DFT results

Crystal  Space group  System  Functional  Remark  top zone-centre optical mode [cm⁻¹]  observed
LiLa<sub>2</sub>RuO<sub>6</sub>  C2/m, #12  -  HSEsol  not the ground state; without LO-TO splitting  747  -
spinel magnesium orthosilicate  -  uniaxial strain ε = -3% along [111]  r2SCAN  without LO-TO splitting  862  unstrained Mg2SiO4 (Fd-3m): highest zone-centre phonon 834 cm⁻¹ (Raman)
Hf<sub>2</sub>CoCu  Fm-3m, #225  -  r2SCAN  without LO-TO splitting  163  -
NaPbSeI  R3m  -  PBEsol  without LO-TO splitting  151  -